Calculated properties

TiHf2O6 (P-31m, trigonal) / DFT (PBEsol) / V/N: 11.4 Å^3/atom
ordered BCl0.5Br2.5 (Pm, monoclinic), 2 GPa / rVV10 / V/N: 25.2 Å^3/atom
Na4BaAs2 (R-3m) / HSE06 hybrid DFT / calculated minimum direct band gap: 1.211 eV
BiScO3 (R3c, rhombohedral) / rSCAN / calculated band gap: 3.58 eV
RbPbSbCl6 (P312, trigonal), 0.5 GPa / BLYP / calculated band gap: 2.99 eV
CsAuCuTe2 (Cmme, orthorhombic) / mTASK / DOS near E_F (about ±0.2 eV): 0.431 states/eV per atom
AgMgZn4 (P-6) / r2SCAN meta-GGA / theoretical density: 7.035 g/cm3 / nearest-neighbor distance averaged over all atoms: 2.726 Å / length of lattice vector a: 4.934 Å / c-axis length: 4.407 Å / avg. distance from Zn to its 12 NNs: 2.796 Å / avg. distance from Mg to its 12 NNs: 2.841 Å
In4P3Bi (P-43m, cubic) / PET-OMat-S+D3(BJ) (machine-learned potential) / V/N: 28.5 Å^3/atom
InGaZnO4 (R3m, rhombohedral), (0001) in-plane biaxial strain of -3% / HSE06 hybrid DFT / calculated band gap: 2.98 eV; vs measured: unstrained InGaZnO4 (R-3m): band gap 3.27 eV (powder, optical gap)
Ag3AuTe2 (R32) / r2SCAN meta-GGA / V/N: 25.5 Å^3/atom; vs measured: Ag3AuTe2 (I4132): volume 23.30 Å³/atom (diffraction)
wurtzite InSb, applied [0001]–[1-100] shear of +1.5% / SevenNet-0 (machine-learned potential) / total energy per atom referenced to zero strain: 0.291 meV atom⁻¹ / shear component of the stress tensor: 0.170 GPa
Mo3CuAl4 (P4/mmm, tetragonal) / r2SCAN meta-GGA / V/N: 14.6 Å^3/atom